| compound | symmetry | system | experiment | functional | result |
|---|---|---|---|---|---|
| CdGa4As4Se | Cm | - | - | DFT-PBE | a 7.124 Å; cell parameter along the b axis 4.115 Å; cell parameter along the c axis 17.20 Å |
| Ga<sub>2</sub>Al<sub>2</sub>SnO<sub>8</sub> | C2/m | Cl at the O position (site 2 of 4), doped with 2.5% chlorine | - | DFT (r2SCAN) | a 12.03 Å; cell parameter along the b axis 3.074 Å; cell parameter along the c axis 9.482 Å; ⟨d⟩ from the doped site to its 3 NNs 2.412 Å; lattice volume change on a per-atom basis 2.898 % |
| BaMg<sub>2</sub>Pb<sub>2</sub> | P4/nmm | - | a = 5, c = 12.11 Å (diffraction), density = 6.5 g/cm³ (CaBe2Ge2 type, measured density) | DFT-PBEsol | a 4.936 Å; cell parameter along the c axis 12.23 Å; crystal density 6.692 g/cm^3; mean distance to the closest neighbouring atom 3.065 Å; average distance from Pb to its 4 nearest neighbors 2.949 Å |
| Ti<sub>2</sub>CTe<sub>2</sub> | I4/mmm | - | - | r²SCAN+rVV10 | a 4.138 Å; cell parameter along the c axis 13.18 Å; crystal density 5.340 g/cm^3; mean distance to the closest neighbouring atom 2.377 Å; mean spacing of neighbouring layers 6.592 Å |
| SrAlSiH | P3m1 | - | a = 4.214, c = 4.952 Å (powder) | DFT (r2SCAN) | a 4.217 Å; cell parameter along the c axis 4.971 Å; crystal density 3.116 g/cm^3; mean distance to the closest neighbouring atom 2.112 Å; average nearest-neighbor distance for aluminum atoms 1.736 Å |
| antifluorite diberyllium boride | - | - | a = 4.67 Å (cubic), density = 1.89 g/cm³ (theoretical density) | DFT-PBE | a 4.581 Å; crystal density 1.992 g/cm^3; mean distance to the closest neighbouring atom 1.984 Å; shortest interatomic distance d<sub>min</sub> 1.984 Å |
| MoGeSi | Cmcm | - | - | DFT-PBE | a 4.640 Å; cell parameter along the b axis 8.074 Å; cell parameter along the c axis 4.635 Å; crystal density 7.524 g/cm^3; mean distance to the closest neighbouring atom 2.643 Å; shortest interatomic distance d<sub>min</sub> 2.639 Å |
| L21 LuAu<sub>2</sub>In | - | Pb at the In position, substitution level 1/8 | - | DFT-PBE | a 6.953 Å; ⟨d⟩ from the doped site to its 8 NNs 3.095 Å; lattice volume change on a per-atom basis 0.893 % |
| rhombohedral Ba<sub>2</sub>BiTaO<sub>6</sub> | - | Hf at the Bi position, substitution level 1/4 | - | DFT-PBE | a 6.088 Å; cell parameter along the c axis 14.76 Å; ⟨d⟩ from the doped site to its 6 NNs 2.164 Å; lattice volume change on a per-atom basis -2.851 % |
| Ge7C | Cm | - | - | DFT-PBEsol | a 12.67 Å; cell parameter along the b axis 3.821 Å; cell parameter along the c axis 6.658 Å; interaxial angle β in the conventional cell 99.97 degrees |
| ZrSnS<sub>2</sub>Se<sub>2</sub> | P2/m | Cl at the Se position, (100) biaxial strain ε<sub>∥</sub> = +3% (ordered-cell indexing), 12.5% Cl | - | PBE+D3(BJ) | a 5.869 Å; cell parameter along the b axis 3.808 Å; cell parameter along the c axis 6.676 Å; ⟨d⟩ from the doped site to its 3 NNs 2.819 Å; lattice volume change on a per-atom basis 2.000 % |
| m-zirconia | - | Y at the Zr position, substitution level 1/8 | - | DFT (LDA) | a 5.182 Å; cell parameter along the b axis 5.185 Å; cell parameter along the c axis 5.281 Å; ⟨d⟩ from the doped site to its 7 NNs 2.247 Å; lattice volume change on a per-atom basis 2.491 % |
| titanium orthosilicate | Cmmm | - | - | DFT-PBE | a 6.298 Å; cell parameter along the b axis 6.363 Å; cell parameter along the c axis 2.804 Å; crystal density 4.137 g/cm^3; mean distance to the closest neighbouring atom 1.840 Å; shortest interatomic distance d<sub>min</sub> 1.820 Å |
| MoVS4 | P-6m2 | Sb substituting for Mo, 1 in 4 | - | PBE+D3(BJ) | a 3.225 Å; cell parameter along the c axis 11.69 Å; ⟨d⟩ from the doped site to its 6 NNs 2.536 Å; lattice volume change on a per-atom basis 4.118 % |
| ordered Hf<sub>0.25</sub>Zr<sub>0.75</sub>O<sub>2</sub> | P-42m | Y at the Zr position (4-fold site), doped with 8.33% yttrium | - | DFT (r2SCAN) | a 5.112 Å; cell parameter along the c axis 5.198 Å; ⟨d⟩ from the doped site to its 4 NNs 2.234 Å; lattice volume change on a per-atom basis 0.953 % |
| SiZrO<sub>4</sub> | I-4m2 | Ti at the Zr position, at a (001) biaxial strain of -3.6% (ordered structure's axes), site fraction 1/5 | - | DFT-PBE | a 3.618 Å; cell parameter along the c axis 10.14 Å; ⟨d⟩ from the doped site to its 4 NNs 1.871 Å; lattice volume change on a per-atom basis -1.640 % |
| Fe<sub>5</sub>Co<sub>4</sub>Pt | P4/mmm | Ni at the Co position (13-fold site), doped with 12.5% nickel | - | DFT-PBEsol | a 2.736 Å; cell parameter along the c axis 15.31 Å; ⟨d⟩ from the doped site to its 13 NNs 2.570 Å; lattice volume change on a per-atom basis 0.138 % |
| WGeSi | I4mm | Ga at the Ge position, substitution level 1/9 | - | DFT-PBEsol | a 3.254 Å; cell parameter along the c axis 8.036 Å; ⟨d⟩ from the doped site to its 10 NNs 2.675 Å; lattice volume change on a per-atom basis 0.064 % |
| HfZr2TiSi4 | Pm | Mo substituting for Ti, 1 in 4 | - | DFT (r2SCAN) | a 5.216 Å; cell parameter along the b axis 3.746 Å; cell parameter along the c axis 6.843 Å; ⟨d⟩ from the doped site to its 7 NNs 2.686 Å; lattice volume change on a per-atom basis -0.536 % |
| rosiaite-type calcium metaantimonate | - | - | a = 5.22, c = 5.01 Å | DFT-PBEsol | a 5.270 Å; cell parameter along the c axis 5.025 Å; crystal density 5.215 g/cm^3; mean distance to the closest neighbouring atom 2.048 Å; shortest interatomic distance d<sub>min</sub> 2.005 Å |
| PtMn | P4/mmm | Co at the Mn position, substitution level 1/16 | - | DFT-PBEsol | a 2.736 Å; cell parameter along the c axis 3.691 Å; ⟨d⟩ from the doped site to its 12 NNs 2.681 Å; lattice volume change on a per-atom basis -0.515 % |
| PtRu<sub>2</sub>GaAl<sub>2</sub> | Cmmm | - | - | DFT-PBE | a 4.242 Å; cell parameter along the b axis 12.69 Å; cell parameter along the c axis 3.107 Å; crystal density 10.35 g/cm^3; mean distance to the closest neighbouring atom 2.590 Å; shortest interatomic distance d<sub>min</sub> 2.575 Å |
| ordered Mg<sub>0.5</sub>Zn<sub>0.5</sub>O | Pmn2<sub>1</sub> | - | - | DFT-PBEsol | a 3.268 Å; cell parameter along the b axis 5.607 Å; cell parameter along the c axis 5.175 Å |
| ordered W<sub>0.5</sub>Mo<sub>0.5</sub>SeTe | P-6m2 | As at the Se position, substitution level 1/8 | - | PBE+D3(BJ) | a 3.395 Å; cell parameter along the c axis 12.92 Å; ⟨d⟩ from the doped site to its 3 NNs 2.548 Å; lattice volume change on a per-atom basis -1.234 % |
| cuprite cuprous oxide | - | Pb at the Cu position, substitution level 1/16 | - | DFT-PBE | a 4.407 Å; ⟨d⟩ from the doped site to its 2 NNs 2.420 Å; lattice volume change on a per-atom basis 5.835 % |
| W2MoN3 | Pmn21 | O substituting for N (next to 3 Mo and 3 W), 16.7% O | - | DFT-PBE | a 2.858 Å; cell parameter along the b axis 8.747 Å; cell parameter along the c axis 5.201 Å; ⟨d⟩ from the doped site to its 6 NNs 2.203 Å; lattice volume change on a per-atom basis 4.904 % |
| B2 MnV | - | - | a = 2.904 Å (powder, X-ray Debye-Scherrer) | DFT-PBEsol | a 2.836 Å |
| RuRh<sub>2</sub>Co<sub>3</sub> | P3m1 | Ni at the Co position (next to 9 Co and 3 Ru), doped with 16.7% nickel | - | DFT-PBE | a 2.650 Å; cell parameter along the c axis 12.46 Å; ⟨d⟩ from the doped site to its 12 NNs 2.593 Å; lattice volume change on a per-atom basis 0.173 % |
| cadmium silicon arsenide | - | (11-20)-oriented slab, ~8 Å thick, indexed on the ordered crystal's axes | - | DFT-PBE | a 7.206 Å; cell parameter along the b axis 7.271 Å; mean distance to the closest neighbouring atom 2.409 Å; separation of the outermost nuclei along the surface normal 7.560 Å |
| orthorhombic PdS2 | Pbca | - | a = 5.46, b = 5.541, c = 7.531 Å (diffraction, on the paper's own axes) | rev-vdW-DF2 | a 5.516 Å; cell parameter along the b axis 5.591 Å; cell parameter along the c axis 7.356 Å |
| Y<sub>2</sub>PCl<sub>3</sub> | P4/mmm | S at the P position, substitution level 1/4 | - | DFT-PBEsol | a 5.456 Å; cell parameter along the c axis 5.228 Å; ⟨d⟩ from the doped site to its 4 NNs 2.769 Å; lattice volume change on a per-atom basis -0.606 % |
| Sr<sub>2</sub>PH | P3m1 | Ba at the Sr position (6-fold site), substitution level 1/18 | - | DFT-PBEsol | a 4.416 Å; cell parameter along the c axis 6.834 Å; ⟨d⟩ from the doped site to its 6 NNs 3.073 Å; lattice volume change on a per-atom basis 0.652 % |